According to DFT-LDA, hexagonal Pd5Ru (space group P-62m, no. 189) (remark: doubtful: it includes the strain energy of another functional's geometry) has an E_f of 0.17 eV per atom.

At the DFT-LDA level, trigonal PtLaI (space group P-3m1, no. 164) (+2.25% biaxial (0001) strain at constant perpendicular cell length) shows a calculated E_gap of 1.01 eV.

At the HSE06 hybrid DFT level, AlNbO4 (space group F-43m) shows a CBM effective mass of 0.69 m_e.

At the HSE03 level, rhombohedral CoFe3Nb2 (space group R-3m, no. 166) shows a calculated E_gap of 0.00 eV.

According to DFT (PBEsol), YAuSi (space group P-6m2) has an average DOS within approximately ±0.2 eV of the Fermi level of 0.465 states/eV per atom, an average electron speed at the Fermi level of 6.008 10⁵ m/s, a modulus of rigidity (Hill average) of 48.04 GPa, a Young's modulus (Voigt–Reuss–Hill average) of 123.3 GPa, an elastic stiffness coefficient c11 of 237.7 GPa and an elastic stiffness coefficient c12 of 90.06 GPa.

According to r2SCAN+rVV10, orthorhombic AuNb (space group Pmma, no. 51) has an average DOS within approximately ±0.2 eV of the Fermi level of 0.663 states/eV per atom, an average electron speed at the Fermi level of 4.864 10⁵ m/s, a direction-averaged Drude plasma frequency of 5.322 eV and an orientationally averaged ρλ figure of merit of 9.742 10⁻¹⁶ Ω m².

According to GFN1-xTB (tight binding), orthorhombic CdPb7Te8 (space group Pmmm, no. 47) (remark: without LO-TO splitting) has a highest Γ-point phonon frequency of 158 cm⁻¹.

At the BEEF-vdW level, SiC (space group P3m1) (remark: without LO-TO splitting) shows a highest Γ-point phonon frequency of 914 cm⁻¹. In the lab, SiC (3C (zinc blende), F-43m) shows a highest zone-centre phonon of 797.5 cm⁻¹ (292 K, FTIR reflectance).

At the rVV10 level, cubic InPd2Hf (space group Fm-3m, no. 225) shows an E_f of -0.64 eV per atom.

At the r2SCAN meta-GGA level, In2BiS (space group R-3m) (remark: doubtful: it relaxed to a cell whose proportions differ from the given one's by over 8%) shows an elastic Debye temperature θD of 160.9 K.

According to HSE06 hybrid DFT, tetragonal CaSe2 (space group I4/mcm, no. 140) has an average volume per atom of 24.6 Å^3/atom.

According to PBEsol+D3(BJ), tetragonal ordered Ga0.2Al0.8Sb (space group I-4m2, no. 119) has an average volume per atom of 28.7 Å^3/atom.